First-principles data

triclinic HgB3O5 (P-1); r2SCAN+rVV10; volume: 11 Å^3/atom
monoclinic Lu2O2IBr (P2_1/m); HSEsol; volume: 25 Å^3/atom
alpha-silver antimony sulfide (C2/c); DFT-r2SCAN; volume: 24 Å^3/atom; vs experiment: volume 23.17 Å³/atom (diffraction)
orthorhombic NiFeP2 (Pmc2_1); DFT-r2SCAN; volume: 11 Å^3/atom